Computed values

CdHgZn3Se5 in R3m | PET-OMAD-S (machine-learned potential) (remark: without LO-TO splitting) | ω_max(Γ): 233 1/cm
orthorhombic zinc zirconate (ZnZrO3) in Pnma, No. 62 | DFT (PBEsol) (remark: without LO-TO splitting) | ω_max(Γ): 717 1/cm
orthorhombic lithium hydrosulfide (LiHS) in Ama2, No. 40 | PBE0 (remark: without LO-TO splitting) | ω_max(Γ): 2684 1/cm
tetragonal Cd2HgS3 in I-4m2, No. 119 | DFT (r2SCAN) (remark: without LO-TO splitting) | ω_max(Γ): 283 1/cm
α-Rh2As | hybrid DFT (HSE06) (remark: without LO-TO splitting) | ω_max(Γ): 250 1/cm
monoclinic antimony trioxide (Sb2O3) in P2_1/c, No. 14, -1.2% biaxial strain in the (010) plane | PET-OMat-S+D3(BJ) (machine-learned potential) (remark: without LO-TO splitting) | ω_max(Γ): 608 1/cm [measured: unstrained Sb2O3 (Pccn): highest zone-centre phonon = 683.3 cm⁻¹ (powder, Raman)]
Ge3Si7 in Imm2, +1% uniaxial strain along [010] | hybrid DFT (HSE06) (remark: without LO-TO splitting) | ω_max(Γ): 509 1/cm [measured: Ge3Si7 (alloy, Fd-3m): highest zone-centre phonon = 499 cm⁻¹ (film, Raman)]
Li3InAl2S6 in I-4 | DFT (r2SCAN) (remark: without LO-TO splitting) | ω_max(Γ): 482 1/cm
monoclinic Li3BrICl in Cc, No. 9, +0.75% biaxial strain in the (100) plane | DFT (r2SCAN) (remark: without LO-TO splitting) | ω_max(Γ): 361 1/cm
rhombohedral Li2CsSb in R-3m, No. 166 | PET-MAD-S 1.6 (machine-learned potential) (remark: without LO-TO splitting) | ω_max(Γ): 391 1/cm
t-zirconia, +2% uniaxial strain along [001] | DFT (r2SCAN) (remark: without LO-TO splitting) | ω_max(Γ): 644 1/cm [measured: unstrained ZrO2 (tetragonal, P42/nmc): highest zone-centre phonon = 648 cm⁻¹ (powder, Raman spectroscopy)]
V3WRu2 in P4/mmm | DFT (PBEsol) (remark: without LO-TO splitting) | ω_max(Γ): 297 1/cm